First-principles data

With GGA-PBEsol, we obtain for ordered In<sub>0.25</sub>Ga<sub>0.25</sub>Al<sub>0.5</sub>Sb in Pmm2, #25 (at a pressure of 2 GPa) an effective mass of electrons of 0.13 m0.
Calculations on Mo2S3Se in Pmm2 (+2.4% biaxial strain in the (010) plane) with GFN1-xTB (tight binding) (remark: doubtful: it relaxed to a cell whose proportions differ from the given one's by over 8%) yield an effective mass of electrons of 0.79 m0.
With DFT-LDA, we obtain for ordered AlP<sub>0.5</sub>As<sub>0.5</sub> in R3m, #160 (at a pressure of 2 GPa) an effective mass of electrons of 0.31 m0.
With PBE+U, we obtain for cubic perovskite PbTiO<sub>3</sub> (remark: doubtful) an effective mass of electrons of 0.74 m0.
Calculations on an ultrathin sheet of GeS (constrained to the GeSe lattice) with GGA-PBEsol (remark: doubtful) yield an effective mass of electrons of 0.26 m0.
Calculations on rock salt AgCl in Fm-3m, #225 ((111) in-plane biaxial strain of +0.8%) with PBE+D3(BJ) yield an effective mass of electrons of 0.27 m0. Measurements on unstrained AgCl (Fm-3m) find an electron mass of 0.302 m_e.
With GGA-PBE, we obtain for LiHTe in Pmc2<sub>1</sub>, #26 (remark: doubtful) an effective mass of electrons of 0.53 m0.
With GGA-PBEsol, we obtain for ordered Sn<sub>0.5</sub>Si<sub>0.5</sub>C in P3m1, #156 (-1% [0001] uniaxial strain) an effective mass of electrons of 0.39 m0.
With GGA-PBE, we obtain for ordered Rb<sub>0.5</sub>Li<sub>0.5</sub>TaO<sub>3</sub> in Amm2, #38 an effective mass of electrons of 0.51 m0.
Calculations on Zn2HfSnO6 in R3 (+1.6% biaxial strain in the (10-10) plane) with GGA-PBEsol yield an effective mass of electrons of 0.28 m0.
Calculations on ramsdellite-type TiO<sub>2</sub> with revTPSS yield an effective mass of electrons of 2.37 m0. Experiment gives TiO2 (anatase, I41/amd) an electron mass of 1 m_e (approximate).
With GGA-PBE, we obtain for ordered Sn<sub>0.25</sub>Si<sub>0.75</sub>O<sub>2</sub> in P2/m, #10 ((001) in-plane biaxial strain of -1.6%) an effective mass of electrons of 0.48 m0.
Calculations on KYHf2O6 in Amm2 with r2SCAN meta-GGA (remark: doubtful) yield an effective mass of electrons of 1.02 m0.
Calculations on the cesium molybdenum lithium fluoride Cs<sub>2</sub>MoLiF<sub>6</sub> in Fm-3m, #225 with GGA-PBE (remark: doubtful) yield an effective mass of electrons of 7.60 m0.
With GGA-PBEsol, we obtain for HfZr3O8 in Cmmm (on the lattice of HfTi3O8) (remark: doubtful) an effective mass of electrons of 0.65 m0.
With GGA-PBE, we obtain for the barium strontium titanium oxide Ba<sub>2</sub>SrTi<sub>3</sub>O<sub>9</sub> in Cmmm, #65 an effective mass of electrons of 0.60 m0.